DFT results

Task: estimate the DFT-PBEsol result for LaCuAsP (space group P4/nmm, No. 129).
Answer: theoretical density 6.69 g/cm^3 and DOS at EF 0.20 per eV per atom

Q: What does DFT (r2SCAN) give for LiMo₂Ni₆ (space group Immm, No. 71)?
A: The V/N is 11.8 Å³ per atom.

Q: What does hybrid DFT (HSE06) give for Ca₂PdH₄ (space group I4/mmm, No. 139)?
A: The calculated energy band gap is 0.61 eV.

Q: What does DFT (r2SCAN) give for CoAlO₃ (space group R3c, No. 161)?
A: The calculated energy band gap is 1.69 eV.

Q: What does hybrid DFT (HSE06) give for BaIn₂O₄ (space group P2₁/m, No. 11)?
A: The calculated energy band gap is 3.71 eV.
When BaIn2O4 (monoclinic, P21/c) is measured, the band gap is 2.8 eV (powder, diffuse reflectance).

Q: What does rev-vdW-DF2 give for Cs₂PtTe₂ (space group Immm, No. 71)?
A: The net magnetic moment μ is 0.00 Bohr magnetons per atom.

Q: What does DFT (r2SCAN) give for Ir₄Ga₃Si (space group Im3̄m, No. 229)?
A: The V/N is 13.7 Å³ per atom.

Q: What does DFT (r2SCAN) give for Zr₃Ga₉H (space group Cm, No. 8)?
A: The theoretical density is 7.11 g/cm^3, the atomisation energy per atom is 3.81 eV/atom and the DOS at EF is 0.443 per eV per atom.

Q: What does HSE (33% exact exchange) defect energies in mass action give for SnS, doped with 10^18.75 cm⁻³ Na, grown at 350 °C with anion share 1?
A: The log10 of the hole concentration in cm⁻³ is 18.78, the log10 of the compensating charge density in cm⁻³ is 12.6 and the supersaturation expressed as a chemical potential difference is -0.124 eV.

Task: estimate the DFT (r2SCAN) result for Y3Ni2B2N3 (space group I4/mmm).
Answer: V/N 12.0 Å³ per atom

Q: What does DFT (r2SCAN) give for TaNbC2 (space group P63/mmc)?
A: The decomposition energy ΔEd (compound minus competing phases) is -12 meV per atom and the DOS at EF is 0.17 per eV per atom.

Q: What does DFT (r2SCAN) give for Cs4Li3F7 (space group P321)?
A: The net magnetic moment μ is 0.00 Bohr magnetons per atom.

Task: estimate the LDA result for H in Rh containing 1000 ppm Ti at 145 °C.
Answer: migration barrier 0.557 eV, E_bind (trap) 0.0336 eV, log10 D_eff (D_eff in m²/s) -13.05 and log10 of the permeability P in mol m^-1 s^-1 Pa^-0.5 -12.90

Task: estimate the r2SCAN+rVV10 result for AuSbTe₄ (space group P2/m, No. 10).
Answer: V/N 30.9 Å³ per atom

Q: What does DFT (r2SCAN) give for alpha-GaAsO₄?
A: The V/N is 13.8 Å³ per atom.
Experiment gives it a volume of 13.63 Å³/atom (293 K, diffraction).

Q: What does r2SCAN Berry phase and orbital centroids give for hBN with C on B(-1,0) B(-1,1) B(0,0) B(0,1) N(-1,-1) N(-1,0) N(0,-1) N(0,0)?
A: The Stark dipole Δμ is 5.44 D.